DFT results

Sb4Te3 (R-3m), Be substituting for Sb (6-fold site), 1 in 16 by r2SCAN → cell length a 4.271 Å, doped-site bond distance d_avg, averaged over the 6 nearest neighbours 3.203 Å, ΔV/V (per-atom volumes) -1.724 %
Si2S (P21/m) by r2SCAN+rVV10 → cell length a 3.887 Å, lattice parameter b 3.467 Å, cell length c 9.611 Å, ρ 2.310 g/cm3, average nearest-neighbor distance 2.216 Å, average distance from S to its 2 nearest neighbors 2.183 Å
Y3O4Br (Cmcm), iodine-on-bromine substitution, doped with 16.7% iodine by HSE06 → cell length a 4.072 Å, lattice parameter b 11.72 Å, cell length c 11.60 Å, doped-site bond distance d_avg, averaged over the 24 nearest neighbours 3.617 Å, ΔV/V (per-atom volumes) 0.542 %
SnPSe3 (Pc), tellurium-on-selenium substitution (site 6 of 6), doped with 8.33% tellurium by PBEsol (remark: doubtful: the cells may differ in a second way, such as a distortion that only some of them made, so their differences needn't come from the stated change) → cell length a 6.938 Å, lattice parameter b 7.607 Å, cell length c 11.61 Å, ΔV/V (per-atom volumes) 2.066 %
MgLa2MoO6 (C2/m) by r2SCAN → cell length a 9.727 Å, lattice parameter b 5.545 Å, cell length c 5.736 Å
Nb6WAl (Pm-3) by r2SCAN → cell length a 5.196 Å
MoRu4Al3 (P4/mmm) by r2SCAN → cell length a 4.253 Å, cell length c 6.033 Å
L12 NbRu3 (Pm-3m), Sc substituting for Nb, 1 in 8 by r2SCAN → cell length a 3.876 Å, doped-site bond distance d_avg, averaged over the 12 nearest neighbours 2.778 Å, ΔV/V (per-atom volumes) 0.349 %
Na2Li2SrP2 (R-3m) by r2SCAN → cell length a 4.449 Å, cell length c 25.55 Å
InGa5As3Sb3 (Pm) by r2SCAN → cell length a 7.337 Å, lattice parameter b 4.223 Å, cell length c 10.38 Å
IrCo4 (I4/mmm) by PBEsol → cell length a 2.561 Å, cell length c 17.09 Å
TaNbNi2Al4 (Cm), tin-on-tantalum substitution, 1 out of 4 by r2SCAN → cell length a 8.935 Å, lattice parameter b 3.766 Å, cell length c 7.805 Å, doped-site bond distance d_avg, averaged over the 12 nearest neighbours 2.764 Å, ΔV/V (per-atom volumes) 1.401 %
BeAg2SiSe4 (I-4), bromine-on-selenium substitution, 1 out of 16 by HSE06 → cell length a 5.905 Å, cell length c 10.50 Å, doped-site bond distance d_avg, averaged over the 4 nearest neighbours 2.717 Å, ΔV/V (per-atom volumes) 1.914 %
InSn2Br5 (Fmmm), lead-on-indium substitution, 1 out of 4 by r2SCAN → cell length a 11.79 Å, lattice parameter b 11.86 Å, cell length c 14.53 Å, doped-site bond distance d_avg, averaged over the 10 nearest neighbours 3.411 Å, ΔV/V (per-atom volumes) -0.985 %
La2PdSi3 (P6/mmm) by r2SCAN → cell length a 8.319 Å, cell length c 4.411 Å
GeS (P21/m) by r2SCAN+rVV10 → cell length a 4.351 Å, lattice parameter b 3.640 Å, cell length c 5.623 Å, cell angle beta (conventional cell) 111.2 °
LaTl5Te4 (C2/m) by HSE06 → cell length a 20.98 Å, lattice parameter b 4.690 Å, cell length c 8.229 Å, ρ 7.149 g/cm3, average nearest-neighbor distance 3.234 Å, cell angle beta (conventional cell) 106.5 °
ZrNbCN (P3m1), Hf substituting for Zr (site 3 of 3), 8.33% Hf by r2SCAN → cell length a 3.134 Å, cell length c 16.59 Å, doped-site bond distance d_avg, averaged over the 6 nearest neighbours 2.286 Å, ΔV/V (per-atom volumes) -0.166 %
Au8Cu4Bi (C2/m), nickel-on-gold substitution (14-fold site), 1 out of 16 by r2SCAN → cell length a 10.47 Å, lattice parameter b 9.070 Å, cell length c 5.264 Å, doped-site bond distance d_avg, averaged over the 14 nearest neighbours 2.923 Å, ΔV/V (per-atom volumes) -1.056 %
Ca2Cu4AlGe3 (C222), gold-on-copper substitution (site 3 of 3), 1 out of 12 by r2SCAN → cell length a 5.736 Å, lattice parameter b 5.739 Å, cell length c 10.54 Å, doped-site bond distance d_avg, averaged over the 5 nearest neighbours 2.601 Å, ΔV/V (per-atom volumes) 1.571 %
Pb4Sn2Se5Te (P3m1), sodium-on-lead substitution (site 1 of 4), 1 out of 12 by r2SCAN → cell length a 4.349 Å, cell length c 21.44 Å, doped-site bond distance d_avg, averaged over the 6 nearest neighbours 3.137 Å, ΔV/V (per-atom volumes) -1.916 %
HgZnSn2Sb4 (I-4), thallium-on-mercury substitution, doped with 12.5% thallium by r2SCAN → cell length a 6.445 Å, cell length c 12.88 Å, doped-site bond distance d_avg, averaged over the 4 nearest neighbours 2.896 Å, ΔV/V (per-atom volumes) 0.694 %
Sc4IrCo2 (R-3m) by r2SCAN → cell length a 4.426 Å, cell length c 21.44 Å
Rb2K2CdBi2 (R-3m), thallium-on-cadmium substitution, 1 out of 4 by r2SCAN → cell length a 6.317 Å, cell length c 30.60 Å, doped-site bond distance d_avg, averaged over the 2 nearest neighbours 2.879 Å, ΔV/V (per-atom volumes) 1.950 %
fluorite CaF2, oxygen-on-fluorine substitution, doped with 6.25% oxygen by r2SCAN → cell length a 5.453 Å, doped-site bond distance d_avg, averaged over the 4 nearest neighbours 2.385 Å, ΔV/V (per-atom volumes) 0.741 %
MnFe7 (Cmmm) by PBEsol → cell length a 2.778 Å, lattice parameter b 3.930 Å, cell length c 15.82 Å, ρ 8.571 g/cm3, average nearest-neighbor distance 2.407 Å, minimum interatomic distance 2.407 Å
ordered Cu3In0.5Ga0.5 (P-6m2), lithium-on-copper substitution (site 1 of 2), 1 out of 36 by r2SCAN → cell length a 5.311 Å, cell length c 4.265 Å, doped-site bond distance d_avg, averaged over the 12 nearest neighbours 2.652 Å, ΔV/V (per-atom volumes) 0.192 %
K4PtP2 (R-3m) by r2SCAN → cell length a 5.541 Å, cell length c 26.61 Å
In2Te3 (R-3c) by r2SCAN → cell length a 7.496 Å, cell length c 20.23 Å, ρ 6.197 g/cm3, average nearest-neighbor distance 2.929 Å, minimum interatomic distance 2.929 Å; vs measured: In2Te3 (β, F-43m): density = 5.73 g/cm³ (300 K)
Cd3Se2Te (Fdd2) by r2SCAN → cell length a 8.874 Å, lattice parameter b 26.61 Å, cell length c 12.54 Å
Ba2YOsO6 (Fm-3m) by r2SCAN (remark: not the ground state) → cell length a 8.376 Å, ρ 7.344 g/cm3, average nearest-neighbor distance 2.192 Å, minimum interatomic distance 1.967 Å; vs measured: a = 8.351 Å (295 K, synchrotron powder X-ray diffraction)
Sc3Zr (P-6m2), sodium-on-zirconium substitution, 1 out of 9 by r2SCAN → cell length a 3.311 Å, cell length c 10.35 Å, doped-site bond distance d_avg, averaged over the 12 nearest neighbours 3.309 Å, ΔV/V (per-atom volumes) 0.449 %